Calculated properties

In experiments on UOS (P4/nmm), the volume is 16.43 Å³/atom (100 K, diffraction). With PBEsol+U, we obtain for tetragonal uranium oxysulfide (P4/nmm) a V/N of 16.5 Å³/atom.
Calculations on InAlPAs (Pmm2) with PBEsol yield a maximum distance from P to its first-shell neighbors of 2.544 Å.
Measurements on unstrained AgInSe2 (I-42d) find a volume of 27.00 Å³/atom (diffraction). Calculations on chalcopyrite silver indium selenide (I-42d) (uniaxial strain ∥ [001]: +0.8%) with rSCAN yield a V/N of 28.0 Å³/atom.
Calculations on Hf3PO (Cmcm) with PBEsol yield a bulk modulus B of 184 GPa.
Calculations on orthorhombic VB4 (Immm) with PBEsol+DMFT yield a maximum PM-phase persistent d-shell moment of 0.198 μB, a highest instantaneous on-site magnetic moment of the d electrons of 1.757 μB and a quasiparticle mass renormalization of 1.204.
With r2SCAN, we obtain for trigonal Ni2AgCu2In (P3m1) a density of electronic states g(E) within roughly 0.2 eV on either side of the Fermi level of 0.461 states/eV per atom.
Calculations on rhombohedral TiNb2Ru4Al (R3m) (ordered, space group R3m, 50% unlike pairs) with SG4 yield a computed band gap of 0.00 eV.
With PBEsol, we obtain for RhCo2Ni8 (C2/m) (-2.4% biaxial strain in the (010) plane) a maximum distance from Ni to its first-shell neighbors of 2.524 Å and a strain component in the direction normal to (010) of 2.793 %.
Calculations on tetragonal Pb4SnSe3Te2 (I4mm) with sX-LDA yield a computed band gap of 0.51 eV.
Calculations on Cd2Al2Se3Te2 (P-3m1) with r2SCAN+D3(BJ) yield a computed band gap of 1.39 eV.
With PBEsol+SOC, we obtain for cubic VReFe4 (F-43m) a magnetic moment of 0.94 Bohr magnetons per atom.
With HSE06, we obtain for monoclinic Hf2Te (C2/m) (ε_biax = +3% in the (001) plane) a computed band gap of 0.00 eV.
With HSE06, we obtain for tetragonal Al5PtNi2 (I4/mmm) a computed band gap of 0.00 eV.
With HSE06, we obtain for hexagonal InAl2C (P63/mmc) (at 6 GPa) a computed band gap of 0.00 eV.
In experiments on HgSe (sphalerite, F-43m), the formation enthalpy is -58.6 kJ/mol. Calculations on hexagonal mercury selenide (P63/mmc) with RPA@r2SCAN yield an E_form of -0.09 eV atom⁻¹.
With r2SCAN, we obtain for orthorhombic lanthanum tantalate (Cmc21) (+1.5% [001]/[100] shear strain) an electron effective mass m* of 1.52 m₀.
With r2SCAN, we obtain for tetragonal AgCu5P (P4/mmm) (ε_biax = +1.2% in the (100) plane) a density of electronic states g(E) within roughly 0.2 eV on either side of the Fermi level of 0.324 states/eV per atom, a strain energy per atom of 1.383 meV atom⁻¹ and an average in-plane stress (tensile positive) of 1.866 GPa.
With WC, we obtain for AgAl3 (P63/mmc) a computed band gap of 0.00 eV.
Calculations on trigonal Al3SbAs2 (P-3m1) (ordered, space group P3m1, 17% unlike pairs) with TPSS yield a density of electronic states g(E) within roughly 0.4 eV on either side of the Fermi level of 0.314 states/eV per atom.
With r2SCAN+D3(BJ), we obtain for orthorhombic C16H8Se3 (P212121) a V/N of 11.7 Å³/atom.
With MACE-MPA-0 (machine-learned potential), we obtain for hexagonal HfFeGe (P63/mmc) a V/N of 15.6 Å³/atom.
Calculations on hexagonal MnNi6Zn (P-6m2) with OFR2 yield a density of electronic states g(E) within roughly 0.2 eV on either side of the Fermi level of 0.846 states/eV per atom, a degree of spin polarisation around EF of -44.42 % and a highest spin moment of any atom of 3.379 μB.
Calculations on cubic Rb2LiGaF6 (Fm-3m) with LDA yield a computed band gap of 6.57 eV.
Calculations on monoclinic TiNbGaC (Pm) with PBEsol yield a V/N of 13.7 Å³/atom.
With WC, we obtain for tetragonal VMn2Si (P4/mmm) (ε_biax = -1.5% in the (001) plane) an orbital part of the moment on the most strongly magnetic element of 0.013 μB, a strain energy per atom of 7.457 meV atom⁻¹ and an average in-plane stress (tensile positive) of -6.810 GPa.
Calculations on cubic V6GeGa (Pm-3) (at 6 GPa) with r2SCAN yield a V/N of 13.0 Å³/atom.
Calculations on C4H12Br4FeAs (F-43m) (at 2 GPa) with rVV10 yield a V/N of 13.1 Å³/atom.
Measurements on unstrained Cr5B3 (D8_l (Cr5B3 type), I4/mcm) find a = 5.48 Å. With r2SCAN, we obtain for tetragonal Cr5B3 (I4/mcm) (ε_biax = -0.75% in the (001) plane) a lattice constant a of 5.369 Å, a c of 9.911 Å, a theoretical density of 6.797 g/cm3, a mean nearest-neighbor separation of 2.068 Å, a shortest B–neighbor distance in the first coordination shell of 1.794 Å and a maximum distance from B to its first-shell neighbors of 2.478 Å.
With HSE06, we obtain for monoclinic Ba2Ir2Al7Ga (P2/m) a density of electronic states g(E) within roughly 0.4 eV on either side of the Fermi level of 0.281 states/eV per atom.
Calculations on monoclinic Hf2PtS2Se4 (Cm) (uniaxial strain ∥ [001]: -2%) with evGW0@r2SCAN yield a computed band gap of 1.75 eV.
Calculations on Sr2Au6Sn (Fm-3m) with PET-MAD-S 1.6 (machine-learned potential) yield a bulk modulus B of 67 GPa.
Calculations on orthorhombic W2B3 (Imm2) (ε_biax = +1% in the (100) plane) with r2SCAN yield a maximum distance from W to its first-shell neighbors of 2.430 Å and a strain component in the direction normal to (100) of -0.525 %.